HSE run on Pb4SnTe5 in I4/mmm finished: lattice constant a = 4.587 Å, lattice constant c = 32.44 Å, density = 7.714 g/cm³, mean distance to the nearest neighbour = 3.223 Å, shortest distance between two atoms = 3.190 Å
r²SCAN run on Rb2TaF2Br4 in C2/m, Se substituting for Br (site 2 of 2), 1 in 16 finished: lattice constant a = 9.582 Å, lattice constant b = 10.51 Å, lattice constant c = 7.037 Å, mean distance from the doped site to its nearest neighbour = 2.348 Å, change in volume per atom = 0.205 %
GGA-PBEsol run on Co2ZnSi in Fm-3m, cubic, germanium dopant on a silicon site (Ge_Si), 1 in 8 finished: lattice constant a = 5.570 Å, mean distance from the doped site to its 8 nearest neighbours = 2.436 Å, change in volume per atom = 0.767 %
GGA-PBEsol run on orthorhombic AgCNS, bismuth dopant on a silver site (Bi_Ag), 1 in 8 finished: lattice constant a = 7.644 Å, lattice constant b = 10.79 Å, lattice constant c = 3.997 Å, mean distance from the doped site to its nearest neighbour = 2.356 Å, change in volume per atom = 4.238 %
r²SCAN run on PtPdTe2Se2 in P2_1/c, monoclinic, bismuth dopant on a tellurium site (Bi_Te), 1 in 8 finished: lattice constant a = 6.450 Å, lattice constant b = 6.415 Å, lattice constant c = 6.478 Å, mean distance from the doped site to its 4 nearest neighbours = 2.800 Å, change in volume per atom = 0.473 %
r²SCAN run on InGa6P2As5 in Imm2 finished: lattice constant a = 4.000 Å, lattice constant b = 4.007 Å, lattice constant c = 39.78 Å
r²SCAN run on ordered Ta0.25Nb0.75P in P1, triclinic, hafnium dopant on a tantalum site (Hf_Ta), 1 in 4 finished: lattice constant a = 4.733 Å, lattice constant b = 6.199 Å, lattice constant c = 9.466 Å, mean distance from the doped site to its 6 nearest neighbours = 2.585 Å, change in volume per atom = 0.847 %
r²SCAN run on Ra2SrPtO6 in Fm-3m finished: lattice constant a = 8.653 Å, density = 8.518 g/cm³, mean distance to the nearest neighbour = 2.215 Å, shortest distance between two atoms = 1.948 Å
r²SCAN run on Ta2Mo5C3N4 in P-6m2 finished: lattice constant a = 2.918 Å, lattice constant c = 19.90 Å
GGA-PBEsol run on Ag2CuAlSe4 in I-4, tetragonal finished: lattice constant a = 5.760 Å, lattice constant c = 11.15 Å
r²SCAN run on Mn2Pd3Cu in P4/mmm, tetragonal (remark: not the ground state) finished: lattice constant a = 3.114 Å, lattice constant c = 8.919 Å, density = 9.457 g/cm³, mean distance to the nearest neighbour = 2.645 Å, mean distance from Pd to its 14 nearest neighbours = 2.833 Å
r²SCAN run on Pd8Ga2Ge in Immm, orthorhombic finished: lattice constant a = 4.094 Å, lattice constant b = 7.044 Å, lattice constant c = 11.46 Å
r²SCAN run on Li8N2Te in I41md, As substituting for N, 1 in 8 finished: lattice constant a = 7.327 Å, lattice constant c = 10.38 Å, mean distance from the doped site to its 9 nearest neighbours = 2.457 Å, change in volume per atom = 6.435 %
r²SCAN run on RbCuO in I4/mmm finished: lattice constant a = 9.476 Å, lattice constant c = 5.822 Å [measured: a = 9.541, c = 5.812 Å (diffraction)]
r²SCAN run on L10 CoPt, manganese dopant on a platinum site (Mn_Pt), 25% Mn finished: lattice constant a = 2.701 Å, lattice constant c = 3.657 Å, mean distance from the doped site to its 12 nearest neighbours = 2.663 Å, change in volume per atom = 0.053 %
r²SCAN run on ordered Mg0.25Zn0.75Pd in P4/mmm, tetragonal, lead dopant on a magnesium site (Pb_Mg), 12.5% Pb finished: lattice constant a = 4.128 Å, lattice constant c = 6.782 Å, mean distance from the doped site to its 12 nearest neighbours = 2.839 Å, change in volume per atom = 1.084 %